According to MACE-MPA-0 (machine-learned potential), antiperovskite ZnCo$_3$N has a bulk modulus of 219 GPa. According to SevenNet-0 (machine-learned potential), Ag$_4$Ni (C2/m, No. 12) has a bulk modulus of 96 GPa. At the SevenNet-l3i5 (machine-learned potential) level, Ge3N4 (I-43d) shows a bulk modulus of 182 GPa. As measured, Ge3N4 (γ, Fd-3m) has a bulk modulus of 296 GPa. At the PET-OMat-S (machine-learned potential) level, CoFeB$_2$ (P2$_1$/m, No. 11) shows a bulk modulus of 280 GPa. At the PET-OMat-S (machine-learned potential) level, Pt$_2$Co$_3$Re$_3$ (Amm2, No. 38) shows a bulk modulus of 251 GPa. At the PET-OMat-S (machine-learned potential) level, Al$_2$Ru$_3$Ti (P-3m1, No. 164) shows a bulk modulus of 199 GPa. According to DFT (PBEsol), rock-salt LaSe (Fm-3m, No. 225) has a bulk modulus of 78 GPa. As measured, LaSe (Fm-3m) has a bulk modulus of 74 GPa (powder, synchrotron X-ray diffraction in a diamond anvil cell). At the DFT (PBEsol) level, La3AlC (Pm-3m) shows a bulk modulus of 60 GPa. According to DFT (PBEsol), zinc-blende AlP (F-43m) has a bulk modulus of 87 GPa. In the lab, AlP (F-43m) shows a bulk modulus of 95 GPa. According to PET-OMat-S (machine-learned potential), VHfO$_4$ (P2$_1$/c, No. 14) has a bulk modulus of 211 GPa. According to SevenNet-0 (machine-learned potential), SnPb$_6$Se$_7$ (R-3, No. 148) has a bulk modulus of 42 GPa. According to DFT (PBEsol), AlGaAsP (I2$_1$2$_1$2$_1$, No. 24) has a bulk modulus of 78 GPa. According to PET-OMat-S (machine-learned potential), CuCoPtNi (Pmmm) has a bulk modulus of 172 GPa. According to DFT-LDA, MoSTe (R3m, No. 160) has a bulk modulus of 66 GPa. According to MACE-MPA-0 (machine-learned potential), Al$_2$GaLuO$_6$ (R3, No. 146) has a bulk modulus of 192 GPa. According to AM05, YGaN2 (R-3m) (remark: doubtful: the cell is unstable against strain in DFT) has a bulk modulus of 181 GPa. According to PET-OMat-S (machine-learned potential), Pt$_2$FeCuF$_{12}$ (P-1, No. 2) has a bulk modulus of 28 GPa. According to DFT (PBE), Cd$_4$SeTe$_3$ (P4/mmm, No. 123) has a bulk modulus of 49 GPa. At the SevenNet-l3i5 (machine-learned potential) level, Mg3CdCu2Te6 (Pm) shows a bulk modulus of 31 GPa. At the PET-OMat-S (machine-learned potential) level, Ti$_7$ZrN$_8$ (C2/m, No. 12) shows a bulk modulus of 265 GPa. At the DFT (PBE) level, BeMgSe$_2$ (P6$_3$mc, No. 186) shows a bulk modulus of 55 GPa. According to PET-MAD-S 1.6 (machine-learned potential), TiZnTl$_2$S$_4$ (C2/m, No. 12) has a bulk modulus of 35 GPa. According to r²SCAN+D3(BJ), Zn$_2$Cd$_4$S$_5$Te (P3m1, No. 156) has a bulk modulus of 62 GPa. According to r2SCAN meta-GGA, TaNaO$_3$ (R3c, No. 161) has a bulk modulus of 144 GPa. At the MACE-MPA-0 (machine-learned potential) level, TiCrN2 (P4/mmm) shows a bulk modulus of 210 GPa. According to DFT (PBEsol), Sc$_2$Ba$_3$O$_6$ (I4/mmm, No. 139) has a bulk modulus of 103 GPa. At the PET-OMAD-S (machine-learned potential) level, SiGe (P6$_3$/mmc, No. 194) shows a bulk modulus of 82 GPa. According to PET-OMat-S (machine-learned potential), Ta2NbC3 (P-6m2) has a bulk modulus of 232 GPa. At the SevenNet-0 (machine-learned potential) level, CdGeN$_2$ (P2$_1$/c, No. 14) shows a bulk modulus of 113 GPa. At the PET-OMAD-S (machine-learned potential) level, InSc$_2$YN$_4$ (Cccm, No. 66) shows a bulk modulus of 181 GPa. According to SevenNet-l3i5 (machine-learned potential), AlTiGd$_2$O$_6$ (P4/mmm, No. 123) has a bulk modulus of 198 GPa. According to PET-MAD-S 1.6 (machine-learned potential), GaIn$_5$P$_6$ (Cm, No. 8) has a bulk modulus of 66 GPa.